formula, space group, system, functional, remark, result, expt.
CuTe, -, sheet, DFT-PBEsol, -, a-axis length 3.167 Å; cell length b 3.950 Å; mean nearest-neighbour distance 2.574 Å; thickness excluding van der Waals radii 3.837 Å, -
Al₄In₂N₃Sb₃, "P3m1, No. 156", at p = 6 GPa, r²SCAN+rVV10, -, a-axis length 3.151 Å; cell length c 24.22 Å; mass density 5.938 g/cc; mean nearest-neighbour distance 2.227 Å; minimum distance from Sb to its nearest neighbors 2.768 Å; longest Sb bond length in the first coordination shell 3.151 Å, -
Mo₃WS₇Te, "P3m1, No. 156", ε_biax = -1% in the (0001) plane, PBE+D3(BJ), -, a-axis length 3.157 Å; cell length c 24.69 Å; mass density 6.418 g/cc; mean nearest-neighbour distance 2.424 Å; minimum distance from Te to its nearest neighbors 2.696 Å; longest Te bond length in the first coordination shell 2.696 Å, -
MgNaKF₄, "I4mm, No. 107", -, DFT-PBEsol, -, a-axis length 3.922 Å; cell length c 12.51 Å; mass density 2.802 g/cc; mean nearest-neighbour distance 2.102 Å; minimum distance from K to its nearest neighbors 2.435 Å; longest K bond length in the first coordination shell 2.779 Å, -
HfLi₈O₆, "R3̄, No. 148", ε_biax = +2% in the (0001) plane, DFT-PBE, -, a-axis length 5.602 Å; cell length c 15.30 Å; mass density 3.953 g/cc; mean nearest-neighbour distance 1.970 Å; minimum distance from O to its nearest neighbors 1.928 Å; longest O bond length in the first coordination shell 2.145 Å, -
MnAs (manganese arsenide), "Pnma, No. 62", -, DFT-PBEsol, -, a-axis length 5.410 Å; cell length b 3.374 Å; cell length c 5.970 Å; mass density 7.915 g/cc; mean nearest-neighbour distance 2.335 Å; closest interatomic contact involving manganese 2.335 Å, "MnAs (P63/mmc): density 6.17 g/cm³ (powder, 293 K)"
Si₄CGe₃, "Amm2, No. 38", -0.8% axial strain in the [010] direction, DFT-PBEsol, -, a-axis length 3.714 Å; cell length b 7.413 Å; cell length c 10.57 Å; mass density 3.906 g/cc; mean nearest-neighbour distance 2.161 Å; minimum distance from Si to its nearest neighbors 1.982 Å, -
SnSiGe2, C2/m, -, DFT-PBE, -, a-axis length 13.88 Å; cell length b 4.161 Å; cell length c 7.222 Å; mass density 4.721 g/cc; mean nearest-neighbour distance 2.485 Å; β (conventional cell) 99.90 degrees, -
Tm3YCo2Ga6, P63/mmc, -, DFT-PBE, -, a-axis length 8.709 Å; cell length c 6.929 Å, -
TaLi₇O₆, "R3, No. 146", -, DFT-PBE, -, a-axis length 5.573 Å; cell length c 14.71 Å; mass density 4.098 g/cc; mean nearest-neighbour distance 1.936 Å; minimum distance from Ta to its nearest neighbors 1.998 Å; longest Ta bond length in the first coordination shell 2.047 Å, -
NiLiAsO₄, "Pnma, No. 62", -, PBE+U, -, a-axis length 10.43 Å; cell length b 5.983 Å; cell length c 4.924 Å, -
MoTe₄Br, -, "sheet, uniaxial strain of -1% in the sheet plane, transverse to the shortest primitive vector", DFT-PBEsol, -, a-axis length 6.770 Å; cell length b 15.55 Å; mean nearest-neighbour distance 2.752 Å; thickness excluding van der Waals radii 4.554 Å; minimum distance from Te to its nearest neighbors 2.696 Å; longest Te bond length in the first coordination shell 2.950 Å, -
Sn₃Si₄C₅Ge₂, "Cm, No. 8", ε_biax = -1.6% in the (001) plane, DFT-PBEsol, -, a-axis length 13.04 Å; cell length b 3.118 Å; cell length c 10.15 Å; mass density 5.422 g/cc; mean nearest-neighbour distance 2.030 Å; minimum distance from C to its nearest neighbors 1.830 Å, -
C2/c clinoferrosilite (ferrous metasilicate), -, ferromagnetic, DFT-PBEsol, -, a-axis length 10.14 Å; cell length b 8.757 Å; cell length c 5.287 Å; mass density 3.996 g/cc; mean nearest-neighbour distance 1.706 Å; β (conventional cell) 111.0 degrees, "FeSiO3 (enstatite structure, Pbca): density 4014 kg/m³ (298 K)"
Pt (platinum), -, -, DFT-PBE, -, a-axis length 3.964 Å; mass density 20.80 g/cc; mean nearest-neighbour distance 2.803 Å, "a = 3.91 Å (fcc, X-ray diffraction), density 21.5 g/cm³ (cubic, 298 K)"
AlFeLa₂O₆, "R3̄, No. 148", ε_biax = +1.5% in the (0001) plane, DFT-PBE, not the ground state, a-axis length 5.620 Å; cell length c 13.24 Å; mass density 6.280 g/cc; mean nearest-neighbour distance 2.053 Å; minimum distance from Al to its nearest neighbors 1.941 Å; longest Al bond length in the first coordination shell 1.941 Å, -
LuTiO3Cl, C2/m, -0.8% biaxial strain in the (010) plane, DFT-PBE, -, a-axis length 9.848 Å; cell length b 3.861 Å; cell length c 9.543 Å; mass density 5.831 g/cc; mean nearest-neighbour distance 2.070 Å; minimum distance from Lu to its nearest neighbors 2.133 Å, -
MoWS₃Se, "P3m1, No. 156", ε_biax = -1.5% in the (0001) plane, PBE+D3(BJ), -, a-axis length 3.135 Å; cell length c 12.33 Å; mass density 7.200 g/cc; mean nearest-neighbour distance 2.417 Å; minimum distance from W to its nearest neighbors 2.396 Å; longest W bond length in the first coordination shell 2.518 Å, -
Mo₂W₂S₅Se₃, "P3m1, No. 156", ε_biax = +2.4% in the (0001) plane, r²SCAN+D3(BJ), -, a-axis length 3.292 Å; cell length c 25.03 Å; mass density 6.762 g/cc; mean nearest-neighbour distance 2.453 Å; minimum distance from S to its nearest neighbors 2.422 Å; longest S bond length in the first coordination shell 2.434 Å, -
monoclinic Nb₆C₅, -, ε_biax = +3% in the (010) plane, DFT-PBEsol, -, a-axis length 5.612 Å; cell length b 9.256 Å; cell length c 5.598 Å; mass density 7.487 g/cc; mean nearest-neighbour distance 2.141 Å; minimum distance from Nb to its nearest neighbors 2.125 Å, "Nb6C5 (C2/m): a = 5.447, b = 9.435, c = 5.447 Å (diffraction, on the paper's own axes)"
SiSe2, C2, +2% biaxial strain in the (001) plane, DFT-PBEsol, -, a-axis length 8.874 Å; cell length b 10.28 Å; cell length c 8.440 Å; mass density 3.257 g/cc; mean nearest-neighbour distance 2.300 Å; minimum distance from Si to its nearest neighbors 2.276 Å, unstrained SiSe2 (Ibam): density 3.65 g/cm³
wurtzite H₄NF, -, -, DFT (LDA), -, a-axis length 4.341 Å; cell length c 7.038 Å; mass density 1.071 g/cc; mean nearest-neighbour distance 1.148 Å; minimum distance from H to its nearest neighbors 1.059 Å; longest H bond length in the first coordination shell 1.059 Å, "a = 4.441, c = 7.173 Å (wurtzite (B4)), density 1.0092 g/cm³ (wurtzite (B4))"
tetragonal SRO, "I4/mcm, No. 140", +1% axial strain in the [001] direction, DFT-PBE, -, a-axis length 5.546 Å; cell length c 8.113 Å; mass density 6.301 g/cc; mean nearest-neighbour distance 2.118 Å; minimum distance from O to its nearest neighbors 1.997 Å; longest O bond length in the first coordination shell 2.028 Å, "unstrained SrRuO3 (orthorhombic perovskite, Pnma): density 6518 kg/m³"
one-dimensional long-period superstructure Cu₃Pd, "P4/mmm, No. 123", -, DFT-PBEsol, -, a-axis length 3.669 Å; cell length c 25.44 Å; mass density 10.08 g/cc; mean nearest-neighbour distance 2.580 Å; minimum distance from Cu to its nearest neighbors 2.577 Å; longest Cu bond length in the first coordination shell 2.594 Å, -